Calculated properties

According to vdW-DF-cx, Nb2AlC MAX phase has an elastic constant C33 of 305 GPa, an elastic constant C44 of 146 GPa and an elastic constant C66 of 114 GPa.

At the r2SCAN+D3 level, TmZn in Pm-3m shows an elastic constant C33 of 112 GPa, an elastic constant C44 of 59.4 GPa and an elastic constant C66 of 59.4 GPa. Experiment gives TmZn (Pm-3m) a C44 of 52.2 GPa (300 K).

At the DFT-PBE level, cubic perovskite potassium tantalate shows an elastic constant C33 of 415 GPa, an elastic constant C44 of 98.4 GPa and an elastic constant C66 of 98.4 GPa. When KTaO3 (Pm-3m) is measured, the C44 is 107.1 GPa.

According to PBE0, PrRu4P12 in Im-3 has an elastic constant C33 of 332 GPa, an elastic constant C44 of 118 GPa and an elastic constant C66 of 118 GPa.

According to LAK, Mg2Pb in Fm-3m has an elastic constant C33 of 64.9 GPa, an elastic constant C44 of 31.1 GPa and an elastic constant C66 of 31.1 GPa. Measurements on Mg2Pb (Fm-3m) find a C44 of 30.9 GPa.

At the RPBE level, NaCl-type ytterbium phosphide shows an elastic constant C33 of 147 GPa, an elastic constant C44 of 23.8 GPa and an elastic constant C66 of 23.8 GPa. Measurements on it find a C44 of 62 GPa (NaCl structure, single crystal, Brillouin scattering).

At the rVV10 level, ZnTe (zinc telluride) shows an elastic constant C33 of 61.8 GPa, an elastic constant C44 of 28.7 GPa and an elastic constant C66 of 28.7 GPa. In experiments on ZnTe (F-43m), the C44 is 31.3 GPa (298 K).

According to PBE0, 2H-tin disulfide has an elastic constant C33 of 2.7 GPa, an elastic constant C44 of 0.8 GPa and an elastic constant C66 of 43.4 GPa. Experiment gives it a C33 of 39 GPa (2H (also labelled 1T), trigonal berndtite, single crystal, 295 K, rho*v_L^2 from time-domain Brillouin scattering velocity).